{"formula": "FeCo₃Si₂", "sg": "Cm", "case": "Cm order with 53% unlike pairs", "xc": "r2SCAN", "net moment [μB/atom]": 0.9}
{"formula": "MnCo₃Ni₂", "sg": "Amm2", "xc": "HSE06", "net moment [μB/atom]": 1.8}
{"formula": "L12 TiCo₃", "sg": "Pm3̄m", "case": "+1.5% biaxial strain in the (110) plane", "xc": "r2SCAN", "remark": "doubtful", "net moment [μB/atom]": 0.7}
{"formula": "Cu₄O₃", "sg": "I4₁/amd", "case": "-2.4% biaxial strain in the (110) plane", "xc": "r2SCAN", "net moment [μB/atom]": 0.3}
{"formula": "Co₂CuIn₂", "sg": "I4/mmm", "xc": "r2SCAN", "net moment [μB/atom]": 0.7}
{"formula": "MoBr4", "sg": "C2/m", "case": "+1.6% uniaxial strain along [001]", "xc": "r2SCAN+rVV10", "net moment [μB/atom]": 0.2}
{"formula": "Na₂CoSe₂", "sg": "Ibam", "case": "spins parallel", "xc": "r2SCAN", "remark": "doubtful: the cell isn't fully relaxed", "net moment [μB/atom]": 0.6}
{"formula": "NbCo₄Ti₅", "sg": "P4/mmm", "xc": "OFR2", "remark": "doubtful", "net moment [μB/atom]": 0.3}
{"formula": "CdCoF₅", "sg": "Immm", "case": "+3.6% shear strain between [010] and [001]", "xc": "PBEsol", "remark": "doubtful: two programs disagree under PBEsol", "net moment [μB/atom]": 0.6}
{"formula": "Ag₃MnF₇", "sg": "Cm", "xc": "MS-PBEl", "net moment [μB/atom]": 0.3}
{"formula": "SrFe₂Se₄", "sg": "I4/m", "case": "+1.6% biaxial strain in the (001) plane", "xc": "r2SCAN", "net moment [μB/atom]": 0.9}
{"formula": "Ta₃Nb₄Fe", "sg": "P4/mmm", "case": "spins alternating (001) planes", "xc": "PBEsol", "net moment [μB/atom]": 0.0}
{"formula": "MnGeF₄", "sg": "R3̄m", "xc": "r2SCAN-L", "net moment [μB/atom]": 0.8}
{"formula": "Mn2Zr2CSi2", "sg": "I4/mmm", "xc": "LDA", "net moment [μB/atom]": 0.2}
{"formula": "Co₂RuNiCu₃", "sg": "Fmm2", "case": "I4mm order with 0% unlike pairs", "xc": "r2SCAN", "net moment [μB/atom]": 0.6}
{"formula": "Ba₂CdReO₆", "sg": "Fm3̄m", "measured": "Ba2CdReO6 (I4/m): saturation moment per atom 0.021 μB (polycrystal, 2 K, magnetometry at 7 T)", "xc": "PBEsol+SOC", "net moment [μB/atom]": 0.1}
{"formula": "Y₂CoNi", "sg": "P4/mmm", "xc": "LDA", "net moment [μB/atom]": 0.0}
{"formula": "BiFeO3", "sg": "P4mm", "case": "+2.4% uniaxial strain along [110], other dimensions held", "measured": "BiFeO3 (perovskite): saturation moment per atom 0.01 μB (in a saturating field, 5 K, weak ferromagnetism of canted antiferromagnet, epitaxial film, SQUID magnetometry)", "xc": "B3PW91", "net moment [μB/atom]": 0.0}
{"formula": "Mg₂NiGaO₆", "sg": "R3", "case": "-0.5% biaxial strain in the (0001) plane", "xc": "GAM", "net moment [μB/atom]": 0.1}
{"formula": "Co₂AgNi₅", "sg": "P2", "case": "+0.75% biaxial strain in the (001) plane", "xc": "WC", "net moment [μB/atom]": 0.8}
{"formula": "Co₂Ga₂Se₅", "sg": "P3̄m1", "case": "at 1.5 GPa", "xc": "r2SCAN+rVV10", "net moment [μB/atom]": 0.2}
{"formula": "Fe3Co2PdNi6", "sg": "Pmm2", "xc": "HSE12s", "remark": "doubtful: the cell isn't fully relaxed", "net moment [μB/atom]": 1.7}
{"formula": "ordered MnSi₀.₅Ge₀.₅", "sg": "P2₁", "measured": "MnSi0.5Ge0.5 (alloy, B20 cubic chiral, P213): saturation moment per atom 0.5 μB (high-field magnetization)", "xc": "v2-sregTM", "net moment [μB/atom]": 0.5}
{"formula": "LaNi₂S₄", "sg": "I4₁/a", "case": "spins ferromagnetic", "xc": "optB88-vdW", "net moment [μB/atom]": 0.1}